With PET-OMat-S (machine-learned potential), we obtain for ordered TaAs₀.₅P₀.₅ [Imm2, #44] a ΔE_f of -0.72 eV per atom.
With PBEsol, we obtain for In3Ga2AlAs6 [P3m1] a ΔE_f of -0.25 eV per atom.
With PET-MAD-S 1.6 (machine-learned potential), we obtain for AlB₅P₅N [P31m, #157] a ΔE_f of -0.36 eV per atom.
With rev-vdW-DF2, we obtain for an atomically thin sheet of Ni₂P₂As₃F₃ [Cm, #8] (1L) a ΔE_f of -0.64 eV per atom.
With PW91, we obtain for ordered In₀.₅Ga₀.₅Sb [P3m1, #156] (remark: doubtful: it includes the strain energy of another functional's geometry) a ΔE_f of -0.10 eV per atom.
With PET-OMAD-S (machine-learned potential), we obtain for NbW₃S₄Se₄ [Cm, #8] (remark: doubtful: it includes the strain energy of another functional's geometry) a ΔE_f of -0.83 eV per atom.
With PBE, we obtain for the Pt-Cu-Al compound PtCuAl₄ [R3̄m, #166] (remark: doubtful: it includes the strain energy of another functional's geometry) a ΔE_f of -0.46 eV per atom.
Calculations on indium gallium aluminum nitride (In₂GaAlN₄) [Pm, #6] with LDA (remark: doubtful: it includes the strain energy of another functional's geometry) yield a ΔE_f of -0.85 eV per atom.
Calculations on TaMoS4 [Cm] with revPBE (remark: doubtful: it includes the strain energy of another functional's geometry) yield a ΔE_f of -0.84 eV per atom.
Calculations on NbWSSe₃ [Pm, #6] with PBE+D3(BJ) yield a ΔE_f of -0.78 eV per atom.
Calculations on ordered Sn₀.₂₅Ge₀.₁₂₅Si₀.₆₂₅ [P1, #1] with PET-OMAD-S (machine-learned potential) yield a ΔE_f of 0.10 eV per atom.
With MACE-MPA-0 (machine-learned potential), we obtain for Al₂In₂PAs₃ [Pm, #6] a ΔE_f of -0.37 eV per atom.
Calculations on wurtzite zinc telluride with PBE yield a ΔE_f of -0.46 eV per atom. Measurements on ZnTe (F-43m) find a formation enthalpy of -119 kJ/mol, or -0.618 eV per atom (at 298 K).
Calculations on In₂S₂Se [C2, #5] with rVV10 (remark: doubtful: it includes the strain energy of another functional's geometry) yield a ΔE_f of -0.56 eV per atom.
Calculations on RbLaF4 [R-3m] with PBEsol+D3(BJ) yield a ΔE_f of -3.88 eV per atom.
Calculations on a sheet of Bi4Sb2TeS8 with PBEsol yield a ΔE_f of -0.29 eV per atom.